Mn2 O6 W1 (P6_322, no. 182) by r²SCAN+U+rVV10 => largest atomic moment 4.30 μB, magnetisation 0.23 T, lead of parallel spins over the best other order -8 meV per magnetic atom
CsCrSe2 (R-3m) by PBE => theoretical least direct gap 1.29 eV
Na1 O2 Rh1 (R-3m, no. 166) by PBE => bulk modulus 118 GPa
Ag2HgI4 (I-4) by r²SCAN+rVV10 => volume 36.3 Å³/atom; vs expt.: volume 36.01 Å³/atom (diffraction)
chalcopyrite AgInS2 (I-42d) by TASK => theoretical band gap 1.66 eV; vs expt.: band gap 1.87 eV (tetragonal chalcopyrite)
Al3 La1 Pd2 (C2/m, no. 12) by r2SCAN => formation energy -0.83 eV/atom
O6 Rb1 Sc1 Se2 (P6_3mc, no. 186) by r2SCAN => volume 16.8 Å³/atom; vs expt.: volume 16.57 Å³/atom (298 K, diffraction)
silver tetrachloroaurate (AgAuCl4) (P2_1/c, no. 14) by rev-vdW-DF2 => net magnetic moment 0.00 μB/atom
C4H10TeS2Br4 (P1, no. 1) by r²SCAN+D4 => formation energy -0.23 eV/atom
Mn2 S4 Sn1 (Cmmm, no. 65) by HSE06 => theoretical least direct gap 1.86 eV
C1 Cl1 La1 N2 (P2_1/m, no. 11), gap: HSE06 by the Bethe-Salpeter equation (on r²SCAN's bands) => binding energy of the lowest singlet exciton by the Bethe-Salpeter equation 0.945 eV, height of the first bright exciton above the lowest singlet 0.000 meV, separation of the lowest singlet from the first that isn't dark 0.000 meV, total oscillator strength of the first bright exciton 0.78 per nm³, best-polarised oscillator strength of the first bright exciton 2.3 per nm³, height of the lowest singlet exciton above the lowest triplet 142.7 meV
F3 In1 Mg1 (Pm-3m, no. 221) by HSE06 => volume 13.8 Å³/atom
rubidium tetrafluoroferrate(III) (RbFeF4) (R3m, no. 160) by r2SCAN => volume 15.1 Å³/atom; vs expt.: RbFeF4 (Pbcm): volume 15.30 Å³/atom (diffraction)
half-Heusler HfPtPb by r²SCAN with spin-orbit coupling => split-off energy of the valence edge in r2SCAN 0.557 eV, spin splitting at the valence edge in r2SCAN 17 meV, spin splitting at the conduction edge in r2SCAN 48 meV, Rashba coefficient of the conduction edge in r2SCAN 0.56 eV Å, share of the conduction edge's spins on one axis in r2SCAN 50 %
B6 Ni20 Ti3 (Fm-3m, no. 225) by r2SCAN => volume 9.8 Å³/atom
Ag1 F4 Lu1 (Cm, no. 8) by HSE06 => theoretical band gap 4.59 eV
Rb3TaTe5 (P63/m) by r²SCAN+rVV10 => formation energy -0.85 eV/atom
Cl5 Cs3 Cu1 (P-1, no. 2) by r²SCAN+rVV10 (remark: the magnetic order is undecided) => net magnetic moment 0.11 μB/atom
Au1 Ca1 Sb1 (F-43m, no. 216) by HSE06 => volume 25.9 Å³/atom; vs expt.: Au1 Ca1 Sb1 (P63/mmc): volume 23.85 Å³/atom (diffraction)
Co9 Pr1 Si2 (I4_1/amd, no. 141) by r2SCAN => formation energy -0.18 eV/atom
NaZn4Bi3 (R-3m) by r2SCAN => formation energy -0.01 eV/atom
rubidium manganese bromide (RbMnBr3) (Pm-3m, no. 221) by r²SCAN+U+rVV10 fit to orders => magnon bandwidth by the fit to orders 12 meV, Curie-Weiss temperature by the fit to orders -170 K, magnon speed by the fit to orders 5.6 km/s
MnSb2Te4 (R-3m) by r2SCAN => formation energy -0.25 eV/atom
Fe2O3 (C2) by a learned potential, quasi-harmonic to first order, on a structure that the potential relaxed and DFT didn't => mean linear thermal expansion at 300 K by a learned potential 5.4 10⁻⁶/K, mean linear thermal expansion from 300 to 1000 K by a learned potential 6.9 10⁻⁶/K, mean Grüneisen parameter at 300 K by a learned potential 0.96, thermal pressure coefficient at 300 K by a learned potential 2.82 MPa/K; vs expt.: Fe2O3 (hematite, R-3c): Grüneisen parameter 1.91; Fe2O3 (α, R-3c): linear thermal expansion coefficient 8 10⁻⁶/K